First-principles data

PBE run on L1₁-ordered PtCu, neutral N interstitial (N_i), periodic cell with 32 atoms finished: density of states N(E) averaged over approximately EF ± 0.4 eV = 0.518 states/eV per atom
LDA run on Pd5CdAs in P4/mmm, neutral antisite Pd on the Cd sublattice (PdCd), 28-atom supercell, elemental reference states (remark: doubtful: it includes the strain energy of another functional's geometry) finished: ΔEf = 1.6 eV
HSE06@PBE run on SnGeSeTe in R3m, (11-20) surface plane, t_film = 6.3 Å finished: calculated smallest valence-to-conduction band gap at the same k-point = 0.921 eV
PBEsol run on Cs2LiGaH5F in Cm finished: D_calc = 3.781 g/cc, mean NN distance = 1.970 Å, a = 10.79 Å, b-axis length = 6.092 Å, c-axis lattice parameter = 4.899 Å, lattice angle β of the conventional cell = 90.04 deg
HSE06 run on copper iodide in P3m1, freestanding sheet, 3 layers thick finished: electron affinity (EA) = 2.5 eV [lab value: CuI (F-43m): electron affinity 3 eV]
PBEsol run on InBNSb in P3m1, (11-20) surface plane, t_film = 5.4 Å finished: mean NN distance = 1.812 Å, slab thickness between the outermost nuclei = 4.174 Å, minimum atomic pair distance r_min = 1.368 Å
PBEsol run on BaSrTiSnO6 in Pmmm finished: cell volume per atom = 13 A^3/atom
PBE+D3(BJ) run on ordered SnSe1.25S0.75 in Cm finished: calculated bandgap = 0.6 eV
r2SCAN+SOC run on Ru5Pt in P-6m2, neutral Ru vacancy (VRu) (site 3 of 3), 24-atom supercell at +1.5% (0001) epitaxial strain finished: density of states N(E) averaged over approximately EF ± 0.4 eV = 1.114 states/eV per atom
PBE run on sulfur in P3_121 finished: calculated widest gap in the density of states around EF = 2.554 eV, calculated electronic gap between occupied and empty levels = 2.554 eV [lab value: S (Fddd): band gap 2.6 eV (300 K)]
MACE-MPA-0 (machine-learned potential) run on sodium oxide in Fm-3m finished: cell volume per atom = 15 A^3/atom [lab value: volume 14.25 Å³/atom (diffraction)]
PET-OMat-S (machine-learned potential) run on Mg14ZnGa in Amm2, Ag atom occupying a Mg lattice site (AgMg) (site 7 of 7), substituted fraction x = 1/28 finished: substitution energy E_sub = -0.4 eV
MACE-MPA-0 (machine-learned potential) run on scandium tantalate in C2/c finished: cell volume per atom = 11 A^3/atom
SevenNet-l3i5 (machine-learned potential) run on MgCd2STe2 in I-4m2, neutral Cd vacancy (VCd), 30-atom supercell, elemental reference states finished: ΔEf = 1.9 eV
PBEsol run on SrBaH4 in P4/mmm, (101) surface, 3.5 Å film finished: electron affinity (EA) = 2.0 eV
PBE+D2 run on CoFe in Pm-3m, (110) surface plane, t_film = 9.9 Å finished: E_vac − EF = 4.9 eV